Calculated properties

PET-MAD-S 1.6 (machine-learned potential) run on Ag2CuW in Pmmm finished: E_f = 0.65 eV per atom
LDA run on ordered Mg0.5Cd0.25Zn0.25S in Amm2 finished: E_f = -1.13 eV per atom
r²SCAN run on ordered Ba2In0.5Ga2.5Si in Imm2 finished: E_f = -0.54 eV per atom
HSE run on Ta2SiB in P63/mmc finished: E_f = -0.64 eV per atom
HSE run on CHfN2Nb2 in I4mm finished: E_f = -1.21 eV per atom
PET-MAD-S 1.6 (machine-learned potential) run on Al2InLi3Te6 in I-4 finished: E_f = -0.85 eV per atom
GGA-PBEsol run on CuIr2Y2 in Immm finished: E_f = -0.62 eV per atom
MACE-MPA-0 (machine-learned potential) run on CoFeRhSi in F-43m finished: E_f = -0.37 eV per atom
r²SCAN run on Br2FeH4O2 in C2/m finished: E_f = -0.99 eV per atom
HSE run on C2GeZr in P3m1 (remark: doubtful: it includes the strain energy of another functional's geometry) finished: E_f = 0.19 eV per atom
PBEsol+D3(BJ) run on SrMgC2O6 in R-3 (remark: doubtful: it includes the strain energy of another functional's geometry) finished: E_f = -2.27 eV per atom
HSE run on LuPO4 in P4/nbm finished: E_f = -2.98 eV per atom [experimental value: LuPO4 (I41/amd): formation enthalpy = -1956 kJ/mol (powder, 298.15 K, oxide-melt solution calorimetry)]
RPA@r²SCAN run on BiFTe in P63mc finished: E_f = -1.12 eV per atom
GGA-PBEsol run on ordered Mg0.25Cd0.25Zn0.5O in R3m finished: E_f = -1.62 eV per atom
PET-OMat-S (machine-learned potential) run on CoNi2Zn3 in P4/mmm finished: E_f = -0.16 eV per atom
LDA run on Ca6HfSe8 in Fm-3m finished: E_f = -1.94 eV per atom
PET-OMat-S (machine-learned potential) run on CuTe4Zn3 in P-43m finished: E_f = -0.35 eV per atom
GGA-PBEsol run on Cu2SbTi in P4/mmm finished: E_f = -0.19 eV per atom
r²SCAN-L run on Pt3WZn2 in P4/mmm finished: E_f = -0.43 eV per atom
r²SCAN run on Fe4Co2Al3Si3 in Imm2 finished: E_f = -0.38 eV per atom
HSE run on Ge7PbSiSn in Cm finished: E_f = 0.10 eV per atom
GGA-PBEsol run on Ag8NbV in Cmmm finished: E_f = 0.14 eV per atom
GGA-PBEsol run on silver aluminate in P63/mmc finished: E_f = -2.06 eV per atom
SCAN run on MgMoS4 in P2/c (remark: doubtful: it includes the strain energy of another functional's geometry) finished: E_f = -0.72 eV per atom